Computed values

According to r2SCAN meta-GGA, a neutral La vacancy (next to 2 As, 3 S and 1 Se) in La6As2SeS3 (space group #12) (supercell size: 36 atoms) has a density of states within about 0.4 eV of the Fermi energy of 0.380 states/eV per atom.
At the r²SCAN-L level, Sr5Ga9 (space group #12) shows a density of states within about 0.4 eV of the Fermi energy of 0.360 states/eV per atom.
According to r2SCAN meta-GGA, MoIrCo2 (space group P4/mmm) has a density of states within about 0.4 eV of the Fermi energy of 0.771 states/eV per atom, a spin polarisation in the vicinity of the Fermi level of 9.05 % and a largest atomic spin magnetic moment of 0.898 μ_B.
According to r²SCAN-L, P substituting for S (site 1 of 2) in Y4CS3 (space group I4/mmm) (1 in 12) has a density of states within about 0.4 eV of the Fermi energy of 0.285 states/eV per atom.
At the r2SCAN meta-GGA level, MgIrLiZn (space group #22) shows a density of states within about 0.4 eV of the Fermi energy of 0.302 states/eV per atom.
At the HSE06 hybrid DFT level, TiMnTe4 (space group P-3m1) shows a density of states within about 0.4 eV of the Fermi energy of 0.349 states/eV per atom, a spin polarisation in the vicinity of the Fermi level of 56.65 % and a largest atomic spin magnetic moment of 3.982 μ_B.
According to DFT (PBEsol), Hf2Ni3CuAl2 (space group #156) has a density of states within about 0.4 eV of the Fermi energy of 0.529 states/eV per atom.
At the r2SCAN meta-GGA level, La2HfRuAs2O2 (space group #115) shows a density of states within about 0.4 eV of the Fermi energy of 0.257 states/eV per atom.
At the DFT (PBEsol) level, W2FeB2 (space group #127) shows a density of states within about 0.4 eV of the Fermi energy of 0.520 states/eV per atom, a spin polarisation in the vicinity of the Fermi level of -32.71 % and a largest atomic spin magnetic moment of 1.506 μ_B.
According to DFT-LDA, Ru on the Pd site in CsCl-type PdIn (substitution level 1/16) has a density of states within about 0.4 eV of the Fermi energy of 0.364 states/eV per atom.
At the DFT-LDA level, a neutral Ge vacancy in CoAl6Ge2 (space group #157) (supercell size: 27 atoms) shows a density of states within about 0.4 eV of the Fermi energy of 0.328 states/eV per atom.
According to r²SCAN+SOC, SrCa2Cu2 (space group #127) has a density of states within about 0.4 eV of the Fermi energy of 0.678 states/eV per atom.
According to DFT-LDA, Sb on the Ge site in Ta2V2GeSi (space group #99) (substitution level 1/4) has a density of states within about 0.4 eV of the Fermi energy of 0.640 states/eV per atom.
At the HSE06 hybrid DFT level, Ti3CuAl2 (space group #10) shows a density of states within about 0.4 eV of the Fermi energy of 0.623 states/eV per atom.
According to DFT-LDA, neutral B in an interstitial position in Hf3MnIr2 (space group #123) (supercell size: 24 atoms) has a density of states within about 0.4 eV of the Fermi energy of 0.584 states/eV per atom.
According to HSE06 hybrid DFT, a neutral In-on-Cu antisite defect in CuInTe2 (space group #160) (supercell size: 28 atoms) has a density of states within about 0.4 eV of the Fermi energy of 0.239 states/eV per atom.
At the HSE06 hybrid DFT level, Zr on the Ti site in Cu3Au-type TiPt3 (substitution level 1/8) shows a density of states within about 0.4 eV of the Fermi energy of 0.301 states/eV per atom.
According to HSE12s, orthorhombic MnNiGe has a density of states within about 0.4 eV of the Fermi energy of 0.346 states/eV per atom, a spin polarisation in the vicinity of the Fermi level of -9.15 % and a largest atomic spin magnetic moment of 4.205 μ_B.
At the HSE06 hybrid DFT level, Hf on the Ta site (next to 7 Mo, 4 Ta and 3 W) in Ta4W2Mo3 (space group #164) (dopant: Hf, 6.25%) shows a density of states within about 0.4 eV of the Fermi energy of 0.557 states/eV per atom.
According to DFT (PBEsol), MnRhAs (space group #186) has a density of states within about 0.4 eV of the Fermi energy of 0.541 states/eV per atom, a spin polarisation in the vicinity of the Fermi level of -9.25 % and a largest atomic spin magnetic moment of 3.441 μ_B. When MnRhAs (hexagonal Fe2P-type, P-62m) is measured, the ordered moment is 3.55 μB (for Mn, 6 K, neutron diffraction).
At the rev-vdW-DF2 level, a neutral Hf vacancy (next to 6 Hf, 2 Ir and 6 Zn) in Hf4IrZn3 (space group #47) (supercell size: 32 atoms) shows a density of states within about 0.4 eV of the Fermi energy of 0.527 states/eV per atom.
According to HSE06 hybrid DFT, Co3NiSe4S4 (space group #12) has a density of states within about 0.4 eV of the Fermi energy of 0.339 states/eV per atom.
According to BLYP, Zn on the Ge site in V5B2Ge (space group #69) (substitution level 1/4) has a density of states within about 0.4 eV of the Fermi energy of 0.596 states/eV per atom.
At the revTPSS level, a neutral Ru-on-Ir antisite defect in MgRuIrGe (space group #216) (supercell size: 32 atoms) shows a density of states within about 0.4 eV of the Fermi energy of 0.518 states/eV per atom.